DFT results

[MACE-MPA-0 (machine-learned potential)] Co6Cu2AgAl6 (space group Fmmm) (remark: doubtful: it relaxed to a cell whose proportions differ from the given one's by over 8%): volume per atom = 12 A^3/atom
[r²SCAN] tetragonal K₂O (space group P4₂/mnm, #136): volume per atom = 26 A^3/atom [experimental value: K2O (Fm-3m): volume = 22.22 Å³/atom (diffraction)]
[MACE-MPA-0 (machine-learned potential)] Ir2NiRu5Cu4 (space group Cm): volume per atom = 13 A^3/atom
[PET-OMat-S (machine-learned potential)] tetragonal SrAu₂Ge₂ (space group P4/nmm, #129): volume per atom = 22 A^3/atom [experimental value: SrAu2Ge2 (I4/mmm): volume = 21.05 Å³/atom (diffraction)]
[GGA-PBEsol] monoclinic OsRh₄ (space group C2/m, #12): volume per atom = 14 A^3/atom
[PET-MAD-S 1.6+D3(BJ) (machine-learned potential)] monoclinic Ba₃Sr₃Ta₂N₆ (space group Pm, #6): volume per atom = 22 A^3/atom
[PET-OMAD-S (machine-learned potential)] tetragonal WS₃ (space group P4/nmm, #129): volume per atom = 28 A^3/atom
[MACE-MPA-0 (machine-learned potential)] monoclinic MgCd₂ZnTe₄ (space group Cm, #8): volume per atom = 35 A^3/atom
[HSE] orthorhombic Zr₃MoZn₂ (space group Cmmm, #65): volume per atom = 19 A^3/atom
[r²SCAN] triclinic CaNi₂In₂ (space group P-1, #2): volume per atom = 20 A^3/atom
[HSE] tetragonal Cs₂PbCl₂Br₂ (space group I4/mmm, #139): volume per atom = 42 A^3/atom
[PET-OMat-S (machine-learned potential)] orthorhombic Rb₄Al₃InGa₂ (space group Imm2, #44): volume per atom = 33 A^3/atom